We ran GGA-PBE on H2NaO2Rb (Pm, monoclinic) ((001) biaxial strain, ε = +3%) (remark: doubtful) and found that its longest Rb–X distance (X = first-shell neighbor) is 3.629 Å. When Pb2Cd2SnTe5 (R3m) is calculated with WC (remark: doubtful: it includes the strain energy of another functional's geometry), the formation energy is -0.31 eV/atom. When FeO9Sr3Ta2 (C2, monoclinic) is calculated with PBE+U, the formation energy is -3.22 eV/atom. We ran PET-OMAD-S (machine-learned potential) on Cu2MgTe2 (P-4m2, tetragonal) and found that its formation energy is -0.22 eV/atom. We ran Stillinger-Weber (force field) on Hg4SSe3 (Cm) and found that its lowest zone-centre optic mode frequency (negative when imaginary) is 47.06 1/cm. We ran GGA-PBEsol on a two-dimensional crystal of PtS2Se2Sn (biaxial in-plane strain ε = +1.5%) and found that its total energy per atom referenced to zero strain is 5.203 meV/atom and its mean normal membrane stress (tension positive) is 1.409 N/m. When a sheet of PbO is calculated with HSE06@PBE, the computed min. direct gap is 3.926 eV. We ran GGA-PBEsol on LuO7Si2Y (C2, monoclinic) (remark: without LO-TO splitting) and found that its highest-frequency Γ mode without LO–TO splitting is 1070 1/cm. When Bi2Co4O9 (Pbam) is calculated with r²SCAN, the max. atomic spin moment ms is 0.420 Bohr magnetons. When Se (C2/m, monoclinic) is calculated with PBE+D3(BJ), the atomic volume is 22.0 Å³ per atom. Experiment gives Se (P21/c) a volume of 30.13 Å³/atom (diffraction). We ran WC on a sheet of BiSb5Te9 (+2% uniaxial strain along a shortest lattice vector) and found that its electron effective mass is 0.10 m₀. We ran GGA-PBE on HfN3W2 (P2/m, monoclinic) (2.5 GPa) and found that its atomic volume is 10.7 Å³ per atom. When LaO4Ta (Cmc21, orthorhombic) is calculated with GGA-PBE (remark: doubtful), the hole effective mass (harmonic mean over directions) is 2.761 m₀. We ran GGA-PBEsol on TaNbN2 (P-6) (-0.8% biaxial strain in the (0001) plane) and found that its a-axis lattice constant is 5.149 Å, its unit-cell edge length c is 5.810 Å, its density is 11.27 g/cm3, its mean nearest-neighbor separation is 2.064 Å, its distance from tantalum to the closest atom in its first coordination shell is 2.021 Å and its longest Ta–X distance (X = first-shell neighbor) is 2.144 Å. We ran LAK on β-Ge3N4 (P63/m, hexagonal) (remark: doubtful) and found that its hole effective mass (harmonic mean over directions) is 6.512 m₀. We ran r2SCAN+rVV10 on RuPt (P4/mmm) and found that its density of states within about 0.2 eV of the Fermi energy is 1.321 states/eV per atom and its average Fermi velocity is 5.064 10⁵ m/s.